Computed values

DFT-PBE run on Ca3La3Cd2 [#166] finished: density of states N(E) averaged over approximately EF ± 0.4 eV = 1.327 states/eV per atom
DFT-PBE run on AuCuSn2(11-20) surface [#164], 6.3 Å film finished: surface energy γ = 0.84 J m-2
DFT (LDA) run on InAl3C3 [#187], substitutional N impurity at the C site (5-fold site), 8.33% N finished: density of states N(E) averaged over approximately EF ± 0.4 eV = 0.223 states/eV per atom
DFT-PBEsol run on vacancy-ordered double perovskite Rb2PtCl6 [Fm-3m] finished: mean atomic volume = 26.8 A^3/atom [experiment: volume 26.81 Å³/atom (diffraction)]
DFT (r2SCAN) run on Ag2O3 [Fdd2], (010) surface, 9.7 Å film finished: electron affinity (EA) = 6.45 eV
DFT (r2SCAN) run on AgCuS(100) surface [#63], 7.8 Å film (remark: doubtful: it includes the strain energy of another functional's geometry) finished: surface energy γ = 0.31 J m-2
rev-vdW-DF2 run on MgGeSi2O6 [#146], sheet, 2 layers (remark: doubtful) finished: calculated Eg = 2.10 eV
DFT (LDA) run on HfZrS2Te2 [Pm], sheet, 2 layers (remark: doubtful) finished: work function φ = 5.14 eV
DFT-PBEsol run on PtNiSi2 [Pmc21], Cu substituting for Ni (next to 2 Ni, 2 Pt and 6 Si), 12.5% Cu finished: density of states N(E) averaged over approximately EF ± 0.4 eV = 0.306 states/eV per atom
DFT-PBEsol run on HfSnO4 [#11] (remark: doubtful: it includes the strain energy of another functional's geometry) finished: formation energy from the elements = -2.56 eV per atom
DFT-PBE run on ordered Ga0.25Al0.75N [#111], neutral vacancy on the Al sublattice (site 1 of 2), under -3% of biaxial strain in the (001) plane, 32-atom cell finished: total spin magnetic moment of the cell = 3 μ_B, maximum spin magnetic moment on a single atom = 0.701 μ_B
DFT (LDA) run on GaAlNAs [Pmm2] finished: density of states N(E) averaged over approximately EF ± 0.4 eV = 0.151 states/eV per atom
DFT-PBE run on HfZrNbS6 [#8] (remark: doubtful: it includes the strain energy of another functional's geometry) finished: formation energy from the elements = -1.33 eV per atom
DFT-PBEsol run on TiVO4(100) surface [#113], 9.1 Å film finished: maximum spin magnetic moment on a single atom = 1.052 μ_B
DFT-PBEsol run on AlSc2InN4 [#139], substitutional O impurity at the N site (next to 1 Al, 1 In and 4 Sc), 1 in 16 finished: calculated widest gap in the density of states around EF = 0.712 eV, calculated occupied-unoccupied gap = 0.000 eV
DFT-PBEsol run on In3AlGa2S3Se3, sheet (remark: doubtful) finished: ionization energy = 5.84 eV
DFT-PBEsol run on ordered SnS1.5Se0.5, sheet finished: ionization energy = 6.18 eV
PET-MAD-S 1.6 (machine-learned potential) run on SnGe2SeTe2 [P3m1] finished: mean atomic volume = 28.3 A^3/atom
PET-OMat-S (machine-learned potential) run on Ge-III(001) surface, 8.9 Å film, hydrogen-capped finished: surface formation energy with respect to the bulk and H2 molecules = 0.368 J m-2
DFT-PBEsol run on ordered TiSi0.5Ge0.5 [#12] finished: mean atomic volume = 14.9 A^3/atom
PET-OMAD-S (machine-learned potential) run on TiNbCN [R3m], (11-20) surface, 4.6 Å film finished: surface energy γ = 3.26 J m-2
DFT-PBE run on In2GaAlO6 [#146], neutral vacancy on the O sublattice (site 1 of 2), 40-atom cell, from the pure elements finished: ΔEf = 4.34 eV
DFT-PBE run on In6SbAs2P3 [#157] finished: crystal density = 5.022 g/cm³, average nearest-neighbor distance ⟨dNN⟩ = 2.628 angstrom, unit-cell edge length a = 7.508 angstrom, lattice parameter c = 7.135 angstrom, mean As–neighbor distance (4 nearest neighbors) = 2.653 angstrom, mean Sb–neighbor distance (4 nearest neighbors) = 2.817 angstrom
SCAN run on TaWS3Te [#156] finished: density of states N(E) averaged over approximately EF ± 0.4 eV = 0.379 states/eV per atom
optB88-vdW run on B20 NiSi(001) surface [#198], 11.2 Å film (remark: doubtful: it includes the strain energy of another functional's geometry) finished: surface energy γ = 0.77 J m-2
optB88-vdW run on half-Heusler LuNiSb [F-43m], Hf substituting for Lu, 1 in 8 (remark: doubtful: it includes the strain energy of another functional's geometry) finished: energy of substitution = 0.89 eV
DFT-PBE run on RuCoNi [P3m1], Au substituting for Ru, 11.1% Au finished: density of states N(E) averaged over approximately EF ± 0.4 eV = 1.450 states/eV per atom, spin polarization around the Fermi energy = -24.52 %, total spin magnetic moment of the cell = 20.15 μ_B, maximum spin magnetic moment on a single atom = 1.682 μ_B
DFT-PBE run on CoNiSi2(010) surface [#26], 11.5 Å film (remark: doubtful: it includes the strain energy of another functional's geometry) finished: surface energy γ = 3.11 J m-2
DFT-PBE run on CaGaN [#129], substitutional O impurity at the N site, 1 in 8 (remark: doubtful: it includes the strain energy of another functional's geometry) finished: energy of substitution = -3.58 eV
DFT-PBEsol run on Sn2GeSeTe2 [#156] finished: bulk modulus K = 43 GPa
DFT-PBE run on Li8S3O [#221], substitutional P impurity at the O site, 1 in 4 finished: energy of substitution = 4.17 eV
DFT (LDA) run on Ta2NbN3(010) surface [#46], 13.4 Å film finished: average nearest-neighbor distance ⟨dNN⟩ = 2.032 angstrom, z_max − z_min of the slab's atomic positions = 12.36 angstrom, closest atom–atom distance = 1.962 angstrom